Simulation summary

WC gives PtCu (P4/mmm) (at 9 GPa) a volume of 12.8 Å3/atom.

PET-MAD-S 1.6 (machine-learned potential) predicts that CdZn3Te4 (P-43m) has a volume of 30.1 Å3/atom.

Stillinger-Weber (force field) predicts that monoclinic Cd₃ZnS₂Se₂ (Pm) (uniaxial [010] strain of +0.75%) has a volume of 25.0 Å3/atom.

PET-MAD-S 1.6 (machine-learned potential) gives Pt3PdGeSi3 (Pm) (+0.8% biaxial strain in the (001) plane) a volume of 15.5 Å3/atom.

GFN1-xTB (tight binding) gives rock-salt TiN (biaxially strained by +1.5% in the (001) plane) a volume of 9.3 Å3/atom. Experimentally, unstrained TiN (Fm-3m) has a volume of 9.51 Å³/atom (diffraction).

RPBE gives TiWAl (P-6m2) a volume of 16.3 Å3/atom.

PBE+D3(BJ) predicts that monoclinic SnCl₄ (P2/c) (biaxially strained by +2.4% in the (001) plane) has a volume of 28.2 Å3/atom.

PBE+D3 gives rhombohedral MgZnO₂ (R3̄m) (uniaxial [0001] strain of +2.4%) a volume of 9.8 Å3/atom.

DFT-PBEsol gives orthorhombic Sb₂GaP₃ (Imm2) a volume of 21.2 Å3/atom.

DFT-PBEsol gives monoclinic TiIr₃O₈ (C2/m) (uniaxial [010] strain of +2.4%) a volume of 10.6 Å3/atom.

MACE-MPA-0+D3(BJ) (machine-learned potential) predicts that rhombohedral AlIn₂GaO₆ (R3) has a volume of 11.0 Å3/atom.

DFT-PBE gives orthorhombic AlSb (Cmcm) (uniaxial [010] strain of -1.5%) a volume of 24.4 Å3/atom. In the lab, unstrained AlSb (F-43m) shows a volume of 28.86 Å³/atom (diffraction).

rev-vdW-DF2 gives rhombohedral ScAlN₂ (R3̄m) a volume of 9.9 Å3/atom.

DFT-PBEsol gives ScInN2 (P-3m1) a volume of 11.8 Å3/atom.

CHGNet 0.3.0+D3(BJ) (machine-learned potential) predicts that tetragonal AlNbO₄ (P4̄m2) (P = 20 GPa) has a volume of 9.1 Å3/atom.

vdW-DF-cx gives O3-LiCoO₂ (uniaxial [0001] strain of +1%) a volume of 8.1 Å3/atom. Experiment gives unstrained LiCoO2 (R-3m) a volume of 8.06 Å³/atom (diffraction).

DFT (LDA) predicts that tetragonal HfZrO₄ (P4̄m2) (biaxially strained by -1.6% in the (001) plane) has a volume of 10.4 Å3/atom.

DFT-PBEsol predicts that Ti2CN (Cm) has a volume of 9.6 Å3/atom.

PET-OMat-S (machine-learned potential) gives orthorhombic CrGeTe₂ (Pnnm) (biaxially strained by +0.8% in the (001) plane) a volume of 26.1 Å3/atom.

DFT-PBEsol predicts that rhombohedral PbGe₃ (R3m) has a volume of 27.1 Å3/atom.

PET-OMAD-S+D3(BJ) (machine-learned potential) gives 6H-SiC (P6₃mc) (biaxially strained by +3% in the (0001) plane) a volume of 10.7 Å3/atom. Experimentally, unstrained SiC (6-layer polytype, P63mc) has a volume of 10.36 Å³/atom (diffraction).

MACE-MPA-0 (machine-learned potential) predicts that trigonal Sn₂Ge₃Si₃ (P3m1) (P = 2 GPa) has a volume of 24.2 Å3/atom.

DFT-PBEsol predicts that cubic Mn₃Ge (Pm3̄m) has a volume of 11.7 Å3/atom.

DFT (LDA) gives SrCaF4 (Imma) a volume of 14.0 Å3/atom.

DFT-PBE predicts that Er3Co6Sn5 (Immm) has a volume of 18.2 Å3/atom.

MACE-MPA-0 (machine-learned potential) gives monoclinic TaMo₂GeSi₅ (Cm) a volume of 14.1 Å3/atom.

DFT-PBE gives beta-TaNO (uniaxial [100] strain of +2%) a volume of 11.0 Å3/atom. Measurements on unstrained TaNO (P21/c) find a volume of 10.66 Å³/atom (diffraction).

DFT-PBEsol gives hexagonal ZrN (P6₃/mmc) (P3̄m1 starting geometry) a volume of 11.8 Å3/atom. Measurements on ZrN (Fm-3m) find a volume of 11.99 Å³/atom (diffraction).

DFT (LDA) predicts that monoclinic ZrCl₄ (P2/c) has a volume of 25.0 Å3/atom. As measured, it has a volume of 27.82 Å³/atom (diffraction).

CHGNet 0.3.0 (machine-learned potential) gives trigonal SiGe₃ (P3m1) a volume of 23.0 Å3/atom.

MACE-MPA-0 (machine-learned potential) predicts that SmAsO4 (I41/a) (-2.4% uniaxial strain along [100]) has a volume of 12.7 Å3/atom.

vdW-DF-cx predicts that rhombohedral AuAlPCl (R3m) has a volume of 19.4 Å3/atom.